Simulation summary

Q: What does r²SCAN+SOC give for La2Ru4ZnGe3 (P-4m2)?
A: The near-Fermi-level density of states (DOS, window half-width ≈ 0.2 eV) is 0.436 states/eV per atom.

Q: What does r²SCAN+SOC give for TaNb4Mo (Cmmm) (+1% uniaxial strain along [100])?
A: The near-Fermi-level density of states (DOS, window half-width ≈ 0.2 eV) is 1.173 states/eV per atom.

Task: estimate the SCAN+rVV10 result for HfZrAu2 (Pmmm).
Answer: near-Fermi-level density of states (DOS, window half-width ≈ 0.2 eV) 0.891 states/eV per atom and mean Fermi velocity ⟨vF⟩ 5.171 10⁵ m/s

Task: estimate the optB88-vdW result for Mo2Si3C5 (R3m, No. 160) (-0.5% uniaxial deformation along [0001]).
Answer: near-Fermi-level density of states (DOS, window half-width ≈ 0.2 eV) 0.336 states/eV per atom

Q: What does DFT-LDA give for LaRu2RhB2 (Cmmm, No. 65)?
A: The near-Fermi-level density of states (DOS, window half-width ≈ 0.2 eV) is 0.506 states/eV per atom.

Task: estimate the GGA-PBEsol result for Fe2Ni3Ag (P4/mmm).
Answer: near-Fermi-level density of states (DOS, window half-width ≈ 0.2 eV) 0.781 states/eV per atom, spin polarization ratio near the Fermi energy -53.93 % and maximum local spin moment 2.619 μ_B

Q: What does HSE give for HfV3C2N2 (P3m1) (on the lattice of HfTa3C2N2)?
A: The near-Fermi-level density of states (DOS, window half-width ≈ 0.2 eV) is 0.209 states/eV per atom, the spin polarization ratio near the Fermi energy is 39.43 % and the maximum local spin moment is 1.649 μ_B.

Q: What does MS2 give for Ba3Y (Fm-3m)?
A: The near-Fermi-level density of states (DOS, window half-width ≈ 0.2 eV) is 1.341 states/eV per atom and the mean Fermi velocity ⟨vF⟩ is 2.759 10⁵ m/s.

Task: estimate the GGA-PBEsol result for NbZr3C2N2 (Cmmm).
Answer: near-Fermi-level density of states (DOS, window half-width ≈ 0.2 eV) 0.317 states/eV per atom, Hill-averaged shear modulus GH 181.5 GPa, polycrystalline Young's modulus (Hill) 445.6 GPa, Hill-averaged Poisson ratio 0.228, longitudinal sound speed in the polycrystalline material 8.367 km s⁻¹ and transverse elastic wave velocity in the polycrystal 4.968 km s⁻¹

Task: estimate the LAK result for V3S4Se2 (P3m1, No. 156) (keeping the Sn3S4Se2 lattice).
Answer: near-Fermi-level density of states (DOS, window half-width ≈ 0.2 eV) 0.646 states/eV per atom, spin polarization ratio near the Fermi energy 84.85 % and maximum local spin moment 1.554 μ_B

Task: estimate the LDA (VWN) result for SrPdAuSi2 (I-4m2, No. 119).
Answer: near-Fermi-level density of states (DOS, window half-width ≈ 0.2 eV) 0.455 states/eV per atom

Q: What does HSE give for Ru2RhNiAl4 (Pmm2, No. 25) (-1% uniaxial deformation along [100])?
A: The near-Fermi-level density of states (DOS, window half-width ≈ 0.2 eV) is 0.153 states/eV per atom, the strain energy is 1.271 meV atom⁻¹ and the uniaxial stress σ (positive in tension) is -3.230 GPa.

Q: What does GGA-PBEsol give for Ta3W2Ru (Cmm2, No. 35)?
A: The near-Fermi-level density of states (DOS, window half-width ≈ 0.2 eV) is 0.802 states/eV per atom, the Hill-averaged shear modulus GH is 98.72 GPa, the polycrystalline Young's modulus (Hill) is 263.2 GPa, the intraband plasma frequency ωp (isotropic average) is 5.492 eV, the product of resistivity and electron mean free path, averaged over directions is 9.294 10⁻¹⁶ Ω m² and the Hill-averaged Poisson ratio is 0.333.

In experiments on FeAl (Pm-3m) at ambient pressure, the ordered moment is 0 μB (for Fe).
Task: estimate the r²SCAN result for FeAl (Imma, No. 74) (at 6 GPa) (remark: doubtful: the cells may differ in a second way, such as a distortion that only some of them made, so their differences needn't come from the stated change).
Answer: near-Fermi-level density of states (DOS, window half-width ≈ 0.2 eV) 0.686 states/eV per atom, mean Fermi velocity ⟨vF⟩ 3.456 10⁵ m/s, spin polarization ratio near the Fermi energy -56.15 % and maximum local spin moment 2.309 μ_B

Q: What does DFT-LDA give for Y4CuZn (P4/mmm) (on the lattice of Y4AgZn)?
A: The near-Fermi-level density of states (DOS, window half-width ≈ 0.2 eV) is 1.330 states/eV per atom.

Task: estimate the HISS result for SrMgZnIn2 (I-4m2, No. 119).
Answer: near-Fermi-level density of states (DOS, window half-width ≈ 0.2 eV) 0.397 states/eV per atom